TPSSh predicts that AsInS2 [R3m] has a computed smallest direct gap of 1.454 eV.
HSE06 predicts that AlBi₃Mo₄N₁₂ (aluminum bismuth molybdenum nitride) [C2] has a computed smallest direct gap of 1.780 eV.
BEEF-vdW gives C₁₀H₂₂ [P-1] (at 1 GPa) a computed smallest direct gap of 7.217 eV.
LDA gives KBiSn₂O₆ (potassium bismuth tin oxide) [R3] a computed smallest direct gap of 2.217 eV.
LC-ωPBE gives BiPO4 [I41/amd] a computed smallest direct gap of 11.36 eV and a median energy of the optical transitions of 15.93 eV.
GW (G0W0 from PBE) predicts that TiSSe [I212121] (+1% uniaxial strain along [010]) has a computed smallest direct gap of 2.651 eV.
HSE06+D3(BJ) gives C6H6FNO [P21] a computed smallest direct gap of 5.011 eV.
non-SCC DFTB+LJ (tight binding) predicts that C₃₂H₁₆O₆ [P2₁/c] (at 2 GPa) has a computed smallest direct gap of 2.439 eV.
HSE06+D3 predicts that WSe₂ (tungsten selenide) [P-6m2] ((0001) plane strained biaxially by +1.5%) has a computed smallest direct gap of 1.856 eV, a hole mass (harmonic mean over directions) of 0.786 m_e, an energy relative to the unstrained cell of 6.807 meV/atom and a mean in-plane stress, positive in tension of 3.484 GPa. In experiments on WSe2 (monolayer, P63/mmc), the hole mass is 0.45 m_e (monolayer, temperature dependence of Shubnikov-de Haas oscillation amplitude). In experiments on unstrained WSe2 (P63/mmc), the smallest direct gap is 1.62 eV (spectroscopic ellipsometry).
HSE06 predicts that huntite-type YAl₃B₄O₁₂ (at 8 GPa) has a computed smallest direct gap of 7.562 eV. When YAl3B4O12 (R32) at ambient pressure is measured, the optical gap is 7.5 eV (ultraviolet transmission cutoff).
HSEsol predicts that In₄SnS₄ (indium tin sulfide) [Pa-3] has a computed smallest direct gap of 1.980 eV and a hole mass (harmonic mean over directions) of 0.541 m_e.
evGW0@r2SCAN gives Ga₄Ge₄Te₃S [Pm] a computed smallest direct gap of 1.161 eV.
HSE06+D3 gives TiSHCl [R3m] a computed smallest direct gap of 2.346 eV and a median energy of the optical transitions of 5.671 eV.
PBE0 gives SrPb₂As₂ (strontium lead arsenide) [P-3m1] a computed smallest direct gap of 1.488 eV.
M08-SO predicts that FeSi₂ (iron silicide) [Cmce] (at 2 GPa) has a computed smallest direct gap of 4.013 eV. Experiment gives FeSi2 (β, Cmce) at ambient pressure a smallest direct gap of 0.87 eV (298 K, optical measurements).
HSE06 gives Cs₂PtTe₂ (cesium platinum telluride) [Immm] a computed smallest direct gap of 2.352 eV.
HSE06 predicts that LuInAl₂O₆ (lutetium indium aluminum oxide) [P4/mmm] has a computed smallest direct gap of 1.116 eV.
DD-r2SCANH predicts that CsIF₆ [R-3] has a computed smallest direct gap of 7.874 eV and a median energy of the optical transitions of 12.38 eV.
GFN1-xTB (tight binding) predicts that anatase TiO₂ [I4₁/amd] (-1.5% [100] uniaxial strain) has a computed smallest direct gap of 1.735 eV. As measured, unstrained TiO2 (anatase, I41/amd) has a smallest direct gap of 3.98 eV (experiment quoted from earlier work).
LDA gives Li₂HgGeS₂Se₂ [Fmm2] ((001) plane strained biaxially by +2%) a computed smallest direct gap of 0.945 eV.
HSE06@PBE predicts that BaGa₂Te₄ (barium gallium telluride) [Cccm] has a computed smallest direct gap of 1.328 eV.
M06-SX predicts that SrO₂ (strontium oxide) [C2/c] (sheared by +0.75% between the [010] and [001] axes) has a computed smallest direct gap of 5.949 eV.
HSE06+D3(BJ) predicts that C₁₂H₈AgN₅S₃ [C2] (remark: doubtful) has a computed smallest direct gap of 0.921 eV.
r2SCAN+D3(BJ) predicts that C₄H₉N₅ [C2/c] ((001) plane strained biaxially by -1.5%) has a computed smallest direct gap of 5.615 eV.
AM05 gives Cd₂Zn₂SeTe₃ [P-4m2] a computed smallest direct gap of 0.799 eV.
r2SCAN+SOC gives NaCuI6 [P-1] (on the lattice of NaAuI6) a computed smallest direct gap of 0.466 eV.
evGW0@r2SCAN predicts that Ag2ZnGa2S5 [Cm] has a computed smallest direct gap of 1.892 eV.
HSE06 gives K₂RbAsF₆ [Fm-3m] a computed smallest direct gap of 5.450 eV and a median energy of the optical transitions of 12.49 eV.
evGW0@PBEsol predicts that Ti₂N₂S [Cmc2₁] (+1% [001] uniaxial strain) has a computed smallest direct gap of 3.178 eV.
revM06 gives SiBr4 [I-43m] a computed smallest direct gap of 7.389 eV.
DD-PBE0 predicts that tetragonal SiS₂ has a computed smallest direct gap of 4.847 eV.
r2SCAN0 predicts that wurtzite CdS [P6₃mc] (B4-type starting model) has a computed smallest direct gap of 3.202 eV. In experiments on it, the band gap is 2.5 eV.